DFT (PBE) gives α-MnTe ((0001) in-plane biaxial strain of -3%, no out-of-plane cell relaxation) an average distance from each atom to its closest neighbor of 2.793 angstrom, a shortest Mn–neighbor distance in the first coordination shell of 2.793 angstrom and a longest Mn–neighbour distance in the first coordination sphere of 3.202 angstrom.
DFT (PBEsol) gives YSc2In3N6 (space group C2/m) (remark: doubtful) a directional harmonic mean hole mass ⟨1/m_h*⟩⁻¹ of 0.657 m₀.
MACE-MPA-0 (machine-learned potential) predicts that Ta2WN3 (space group P-62m) has a V/N of 11.0 Å3/atom.
PET-MAD-S 1.6 (machine-learned potential) gives tetragonal perovskite PbTiO3 (uniaxial strain ε = +1% along [001]) an energy relative to the unstrained structure of 0.119 meV atom⁻¹ and an applied uniaxial stress (σ > 0 for tension) of 0.224 GPa.
DFT-LDA predicts that antifluorite Mg2Ge (space group Fm-3m) (lattice parameters set to Mg2Si values) (remark: doubtful: the gap is so narrow that the bands may be crossed or inverted) has a calculated band gap of 0.09 eV. In the lab, unstrained Mg2Ge (antifluorite, Fm-3m) shows a band gap of 0.54 eV (298 K, indirect).
MACE-MPA-0 (machine-learned potential) gives CaZnSeTe (space group P3m1) (remark: without LO-TO splitting) a maximum zone-center phonon frequency (no LO-TO splitting) of 218 1/cm.
DFT (PBE) gives Mg5Se2Te3 (space group C2/m) (sheared by +1.12% between the [100] and [010] axes) (remark: doubtful) a ⟨ε_∞⟩ of 8.012 and a directionally averaged long-wavelength refractive index of 2.830.
DFT (r2SCAN) gives CsZnAs3O6 (space group R3) a ΔH_f of -1.45 eV atom⁻¹.
SevenNet-l3i5 (machine-learned potential) gives YSc2GaN4 (space group I4/mmm) a V/N of 12.1 Å3/atom.
GW (G0W0@PBE) gives SnSiO4 (space group Cmmm) (under biaxial strain of +1.5% in the (001) plane) a calculated band gap of 3.35 eV.
DFT (PBEsol) predicts that Ir3Co7 (space group P3m1) (pressurized to 10 GPa) (remark: doubtful: the cell isn't fully relaxed) has a calculated band gap of 0.00 eV.
DFT (PBEsol) predicts that a sheet of TiSe2 (on the lattice of GeSe2) has an average distance from each atom to its closest neighbor of 2.550 angstrom, a separation of the outermost nuclei along the surface normal of 3.017 angstrom and a ⟨d⟩ from the Ti site to its 6 NNs of 2.550 angstrom.
DFT (PBEsol) predicts that Y2PdZnSn4 (space group P4/mmm) (on the lattice of Y2PdCdSn4) has an average distance from each atom to its closest neighbor of 3.115 angstrom and a ⟨d⟩ from the Zn site to its 12 NNs of 3.202 angstrom.
DFT-LDA gives MnP-type PtSi a density of electronic states g(E) within roughly 0.2 eV on either side of the Fermi level of 0.229 states/eV per atom.
PET-OMAD-S (machine-learned potential) gives Zn5S4Te (space group I-4m2) (+0.5% biaxial strain in the (001) plane) an energy relative to the unstrained structure of 0.273 meV atom⁻¹ and a mean biaxial stress (tension positive) of 0.418 GPa.
DFT (PBEsol) predicts that AlRhCo2 (space group Pmmm) has a magnetic moment of 0.59 μB/atom.
DFT (PBE) gives Sr2BiNbO6 (space group Amm2) an electron effective mass m* of 1.36 m₀.
DFT (r2SCAN) predicts that wurtzite SiC (wurtzite starting geometry) has a density of 3.223 g/cc, an average distance from each atom to its closest neighbor of 1.882 angstrom, a cell length a of 3.075 angstrom, a c of 5.047 angstrom and a shortest interatomic distance involving Si of 1.882 angstrom. Experiment gives it a density of 3.2 g/cm³ (2H wurtzite, single crystal, X-ray density, X-ray diffraction) and a = 3.08, c = 5.05 Å (2H (wurtzite)).
PET-OMat-S (machine-learned potential) gives InAlPAs (space group R3m) (under biaxial strain of +1% in the (0001) plane) a lowest q = 0 optical phonon frequency ν_opt (minus sign if imaginary) of 66.57 1/cm.
SevenNet-l3i5 (machine-learned potential) gives In3GaSb2As2 (space group R3m) a ΔH_f of -0.16 eV atom⁻¹.
DFT (r2SCAN) predicts that PdSn4 (space group Ccce) (uniaxial strain ε = -1% along [001]) has a cell length a of 6.481 angstrom, a b-axis lattice constant of 11.66 angstrom, a c of 6.383 angstrom, a density of 8.007 g/cc, an average distance from each atom to its closest neighbor of 2.804 angstrom and a shortest Sn–neighbor distance in the first coordination shell of 2.804 angstrom. In the lab, PdSn4 (Ccce) shows a = 6.442, b = 11.445, c = 6.389 Å (on the paper's own axes).
PBE0@PBE gives ZrOS (space group P-4m2) (pressurized to 10 GPa) a calculated direct band gap of 4.340 eV.
HSE06@PBE gives chalcopyrite MgSiN2 a calculated direct band gap of 4.975 eV. Experiment gives MgSiN2 (Pna21) a smallest direct gap of 6.35 eV (film, optical transmittance).
CHGNet 0.3.0 (machine-learned potential) gives LiFeBiNbO6 (space group Pm) a K_0 of 46 GPa.